Computed values

Crystal  Symmetry  System  Functional  Remark  Result  lab value
cubic palladium diselenide  -  external pressure of 4 GPa  GGA-PBEsol  -  N(E) within ~0.4 eV of EF 0.553 states/eV per atom  -
Fe1 P1 Ta4  P4/mcc  +2.4% (001) biaxial strain  SCAN  -  N(E) within ~0.4 eV of EF 0.825 states/eV per atom  -
Ta6W5Nb  Immm  -1% biaxial strain in the (001) plane  GGA-PBEsol  -  N(E) within ~0.4 eV of EF 0.826 states/eV per atom; strain energy 3.527 meV/atom; mean in-plane stress σ∥ (positive = tensile) -3.429 GPa  -
Co2 Ir9 Rh1  P4/mmm  lattice fixed to that of RhCo2Ni9  r²SCAN  -  N(E) within ~0.4 eV of EF 0.868 states/eV per atom  -
Au4 Cr3 Pt1  P2/m  -1.2% uniaxial deformation along [100]  HSE06  -  N(E) within ~0.4 eV of EF 0.328 states/eV per atom; largest atomic spin magnetic moment 3.925 μB  -
Bi3 Fr8 Pd4 Sb1  Imm2  -  r²SCAN  -  N(E) within ~0.4 eV of EF 0.673 states/eV per atom  -
Hf1 Ni3 P4 Pd1 Ti2  Pm  -  HSE06  -  N(E) within ~0.4 eV of EF 0.170 states/eV per atom  -
Ag4 Au3 Co2 In3  P3m1  -  GGA-PBEsol  -  N(E) within ~0.4 eV of EF 0.607 states/eV per atom; DOS spin polarization near EF -49.01 %; largest atomic spin magnetic moment 1.553 μB  -
bismuth monotelluride  Fm-3m  -  LDA  -  N(E) within ~0.4 eV of EF 0.771 states/eV per atom  -
Cd5 Hg1 O6  C2/m  +1.6% (001) biaxial strain  LAK  -  N(E) within ~0.4 eV of EF 0.245 states/eV per atom  -
Ge1 Pt1 Sr1  P2_13  -  LDA  -  N(E) within ~0.4 eV of EF 0.259 states/eV per atom  -
Pt1 S6 Se2 W3  P3m1  lattice fixed to that of Zr3PtS6Se2  HLE17  -  N(E) within ~0.4 eV of EF 0.740 states/eV per atom  -
C2 N3 Ti8  C2/m  -  TM  -  N(E) within ~0.4 eV of EF 0.515 states/eV per atom  -
epsilon-Fe3Ge  -  90° spiral spin structure  GGA-PBEsol  -  N(E) within ~0.4 eV of EF 1.129 states/eV per atom; largest atomic spin magnetic moment 1.832 μB; relative energy ΔE (FM start = 0) 57.79 meV per Fe atom  Fe3Ge (hexagonal kagome, Mn3Sn type, P63/mmc): ordered moment 2 μB (for Fe)
W6AgSe8  R-3  -  HSE03+SOC  -  N(E) within ~0.4 eV of EF 0.421 states/eV per atom  -
Fe1 Ge4 La2 Pd1  Amm2  ferromagnetic  r²SCAN  -  N(E) within ~0.4 eV of EF 0.499 states/eV per atom; DOS spin polarization near EF -21.46 %; largest atomic spin magnetic moment 2.413 μB  -
Bi4 Ni3 Pd1 Zr3  Pm  -  SOGGA  -  N(E) within ~0.4 eV of EF 0.536 states/eV per atom  -
Zr3Ge4  Cmcm  -1% biaxial strain in the (100) plane  GGA-PBEsol  -  N(E) within ~0.4 eV of EF 0.414 states/eV per atom; strain energy 2.481 meV/atom; mean in-plane stress σ∥ (positive = tensile) -2.208 GPa  -
SnAu2H8  P-1  +1.6% uniaxial strain along [100]  r2SCAN-L  doubtful: the average over energy may be far from the value at the Fermi level itself, and can even change the other way  N(E) within ~0.4 eV of EF 0.036 states/eV per atom  -
Al1 In3 Sb4  C2/m  C2/m ordering, 46% unlike pairs  r²SCAN  -  N(E) within ~0.4 eV of EF 0.521 states/eV per atom  -
Mo1 S6 V2  P-1  -  rVV10  -  N(E) within ~0.4 eV of EF 0.539 states/eV per atom; DOS spin polarization near EF 1.38 %; largest atomic spin magnetic moment 0.122 μB  -
Ir1 Sc3 Zn2  I4/mmm  -  vdW-DF-cx  -  N(E) within ~0.4 eV of EF 0.602 states/eV per atom  -
O6 Ru1 Ta1 Ti1  P4_2nm  -0.5% (001) biaxial strain  BEEF-vdW  -  N(E) within ~0.4 eV of EF 0.322 states/eV per atom; DOS spin polarization near EF -70.26 %; largest atomic spin magnetic moment 0.777 μB  -
In3 S4  Fd-3m  -0.5% uniaxial deformation along [001]  BLYP  -  N(E) within ~0.4 eV of EF 0.336 states/eV per atom  -